Simulation summary

r²SCAN predicts that Ni2TaLiSb2 (I-42d) has a volume of 17.3 Å³ per atom.
r²SCAN+U+rVV10 gives Fe2MnO4 (Cmcm) a volume of 10.0 Å³ per atom. Experiment gives Fe2MnO4 (Fd-3m) a volume of 10.96 Å³/atom (diffraction).
r²SCAN+D4 predicts that Cu3Si2Te2O13 (P2/m) has a volume of 16.5 Å³ per atom.
r²SCAN predicts that EuGeSi (P-3m1) has a volume of 22.3 Å³ per atom.
GGA-PBE gives CaSrNH (F-43m) a volume of 18.0 Å³ per atom.
r²SCAN+U gives FeNiY2O6 (P21/c) a volume of 11.0 Å³ per atom.
r²SCAN+rVV10 gives PbSrBr4 (P-1) a volume of 32.9 Å³ per atom.
r²SCAN gives IrCo3S8 (R-3) a volume of 14.6 Å³ per atom.
r²SCAN+rVV10 predicts that PdNa6I8 (I4/mmm) (spin-restricted) has a volume of 33.3 Å³ per atom.
r²SCAN gives AgCsF2 (R-3m) a volume of 29.7 Å³ per atom.
r²SCAN+U+rVV10 gives Mn2SrO4 (P-1) a volume of 13.8 Å³ per atom.
r²SCAN+D4 predicts that Li2Te (P63/mmc) has a volume of 22.9 Å³ per atom. Measurements on Li2Te (Fm-3m) find a volume of 22.93 Å³/atom (diffraction).
r²SCAN gives GeMo2Si3N8 (Pm) a volume of 10.8 Å³ per atom.
r²SCAN gives Y2Te3 (P-4m2) a volume of 31.7 Å³ per atom.
r²SCAN+rVV10 gives Bi3In2Na3 (Cmcm) a volume of 31.2 Å³ per atom.
r²SCAN gives SnCdNa2S4 (I-4) a volume of 26.7 Å³ per atom.
r²SCAN predicts that GeOS (R-3) has a volume of 20.4 Å³ per atom.
r²SCAN+rVV10 gives ZnCs2SiS4 (Imm2) a volume of 29.4 Å³ per atom.
r²SCAN predicts that V4C2N (C2/m) (no spin) has a volume of 9.8 Å³ per atom.
r²SCAN predicts that Rh2NiMgB (P4/mmm) has a volume of 12.7 Å³ per atom.
GGA-PBE gives IrThAs (P63mc) a volume of 21.3 Å³ per atom.
r²SCAN gives Cd3Cu2P10 (R3m) a volume of 19.3 Å³ per atom.
r²SCAN predicts that Cs2NbHO3 (I4mm) has a volume of 18.4 Å³ per atom.
HSE predicts that KBS2O8 (C2) has a volume of 14.5 Å³ per atom.
GGA-PBE predicts that trigonal Te (P3121) has a volume of 35.1 Å³ per atom. Experimentally, Te (P3121) has a volume of 33.99 Å³/atom (diffraction).
r²SCAN gives Ni3Na2O6 (C2/m) a volume of 10.4 Å³ per atom.
GGA-PBE predicts that Al3C2N3 (R3m) has a volume of 9.5 Å³ per atom.
r²SCAN gives AgGdSe2 (I41md) a volume of 25.2 Å³ per atom.
r²SCAN gives Mo2Pa2O11 (C2/m) a volume of 19.5 Å³ per atom.
r²SCANh predicts that Sn3Hf7O20 (Pc) has a volume of 11.6 Å³ per atom.
GGA-PBE gives Ti6CoRh (Pm-3) a volume of 15.4 Å³ per atom.
GGA-PBE gives PbFCl-type BaHBr a volume of 25.8 Å³ per atom. Measurements on it find a volume of 25.79 Å³/atom (diffraction).